- TaVC2 (#59): PET-OMAD-S (machine-learned potential) (remark: without LO-TO splitting) highest-frequency Γ mode without LO–TO splitting 693 cm^-1
- ZrN (zirconium nitride) (#194): PET-OMAD-S (machine-learned potential) bulk modulus 225 GPa [lab value: ZrN (Fm-3m): bulk modulus 216 GPa (single crystal, from measured single-crystal elastic constants)]
- KCaBr3 (potassium calcium bromide) (#63), (001)-plane biaxial strain: -2.25%, cell clamped out of plane: PET-OMat-S (machine-learned potential) (remark: without LO-TO splitting) highest-frequency Γ mode without LO–TO splitting 211 cm^-1
- TaNbAl4 (#216): WC cell volume per atom 15.6 Å^3/atom